Compound & Symmetry & Case & Functional & Remark & Result & experiment \\
\hline
C26H12S8 & P-1, triclinic & - & HSE06+D3(BJ) & - & calculated smallest direct gap 2.112 eV & - \\
HfZrPdS6 & P1, triclinic & -1% biaxial strain in the (010) plane & HSEsol & - & calculated smallest direct gap 1.516 eV & - \\
ReMoVSe5Te & Cm & - & LDA & doubtful: the k-points may have missed a band edge, or a crossing of bands & calculated smallest direct gap 0.876 eV & - \\
C3H9ClSn & P2_1/m, monoclinic & at 4 GPa & rVV10 & - & calculated smallest direct gap 4.612 eV & - \\
Xe (xenon) & Fm-3m, cubic & at 2 GPa & TASK & - & calculated smallest direct gap 9.811 eV & Xe (solid, Fm-3m) at ambient pressure: band gap 9.28 eV (exciton absorption spectrum) \\
HfSnPtS6 & P3m1, trigonal & - & evGW0@r2SCAN & - & calculated smallest direct gap 2.418 eV & - \\
Pb5GeSe3S3 & P4/mmm, tetragonal & - & r²SCAN & - & calculated smallest direct gap 0.526 eV & - \\
K8NaLi3P4 & Imm2, orthorhombic & - & r²SCAN & - & calculated smallest direct gap 0.960 eV & - \\
C10H10O4S2 & P-1, triclinic & - & SCAN & - & calculated smallest direct gap 3.303 eV & - \\
C10F8 & P21/c & +1.6% uniaxial strain along [010] & HSE06+D3(BJ) & - & calculated smallest direct gap 4.092 eV; energy relative to the unstrained cell 0.087 meV/atom; uniaxial stress, positive in tension 0.138 GPa & - \\
Bi4Te4SeS & P2/m & -0.75% uniaxial strain along [010] & GW (G₀W₀@r2SCAN) & - & calculated smallest direct gap 0.732 eV & - \\
hexagonal strontium nickelate & P6_3/mmc, hexagonal & +0.8% biaxial strain in the (11-20) plane & DD-RSH-CAM & - & calculated smallest direct gap 4.328 eV & - \\
SiC & P3m1 & +2% uniaxial strain along [1-100], other dimensions held & HSE06 & - & calculated smallest direct gap 3.811 eV; median energy of the optical transitions 8.751 eV; energy relative to the unstrained cell 6.600 meV/atom; uniaxial stress, positive in tension 10.28 GPa & unstrained SiC (cubic, F-43m): smallest direct gap 6.0 eV (300 K) \\
C10H7F2N3O & P-1 & at 1 GPa & PBEsol+D3(BJ) & - & calculated smallest direct gap 3.142 eV & - \\
Sc4InAl2N7 & R-3m, rhombohedral & at 3 GPa & r²SCAN & - & calculated smallest direct gap 1.964 eV & - \\
davemaoite (monocalcium silicate) & Pm-3m, cubic & - & r2SCANh & - & calculated smallest direct gap 6.941 eV & - \\
LaYTa2O8 & I-4 & - & PBEsol & - & calculated smallest direct gap 4.544 eV & - \\
C4HN5 & P2_1/c, monoclinic & +0.8% biaxial strain in the (010) plane & MS-B86bl & - & calculated smallest direct gap 4.278 eV & - \\
Ca3SiO & Imma & +1% uniaxial strain along [100] & HSEsol & - & calculated smallest direct gap 0.525 eV & unstrained Ca3SiO (Imma): band gap 0.87 eV (powder, diffuse reflectance) \\
BaHSI & P6_3mc, hexagonal & - & DD-PBE0 & - & calculated smallest direct gap 5.941 eV & - \\
Mg3SnSi2O8 & C2/m, monoclinic & +2% biaxial strain in the (100) plane, other dimensions held & HSE06 & - & calculated smallest direct gap 3.597 eV; energy relative to the unstrained cell 7.304 meV/atom; mean in-plane stress, positive in tension 5.151 GPa & - \\
C6H4F8N2O6 & P-1 & - & AK13 & - & calculated smallest direct gap 4.659 eV & - \\
BiNbO4 & C2/c & +1.5% biaxial strain in the (010) plane & HSE06 & - & calculated smallest direct gap 3.962 eV; energy relative to the unstrained cell 5.175 meV/atom; mean in-plane stress, positive in tension 4.300 GPa & BiNbO4 (P-1): optical gap 3.36 eV (at an unstated temperature, by diffuse reflectance, on a polycrystal) \\
C18H10F3NO6S4 & P-1 & at 1 GPa & M06-HF & - & calculated smallest direct gap 6.718 eV & - \\
K2TaNbO6 & Cm, monoclinic & +1% uniaxial strain along [001] & optB88-vdW & - & calculated smallest direct gap 2.547 eV & - \\
RuIn3 & P4_2/mnm, tetragonal & - & HSE06 & - & calculated smallest direct gap 1.124 eV & - \\
ordered Si0.5Sn0.5 & I-4, tetragonal & -1.6% biaxial strain in the (001) plane & M05-2X & - & calculated smallest direct gap 3.131 eV & - \\
Ge2SSe & Pmn21 & +0.8% biaxial strain in the (010) plane & GW (G₀W₀@PBE) & - & calculated smallest direct gap 1.571 eV & unstrained Ge2SSe (alloy, Pnma): smallest direct gap 1.38 eV (polarised absorption and photoreflectance) \\
KGaBiH & P3m1, trigonal & - & r2SCAN50 & doubtful & calculated smallest direct gap 2.554 eV & - \\
SrLu2HfO6 & R-3, rhombohedral & -1% biaxial strain in the (0001) plane & PBEsol & - & calculated smallest direct gap 4.233 eV & - \\
wurtzite gallium monophosphide & - & - & HSE06 & - & calculated smallest direct gap 2.169 eV; hole mass (harmonic mean over directions) 0.284 m_e & GaP (P63mc): band gap 2.19 eV (nanostructure, film, 10 K, photoluminescence excitation); GaP (phase not stated): hole mass 0.6 m_e (4 K) \\
BaSrNb4O12 (SBN50) & P2/m, monoclinic & -1.2% biaxial strain in the (100) plane & HSE06 & - & calculated smallest direct gap 4.643 eV & unstrained Ba0.5Sr0.5Nb2O6 (alloy, P4bm): smallest direct gap 4.4 eV (photoelectrolysis quantum efficiency) \\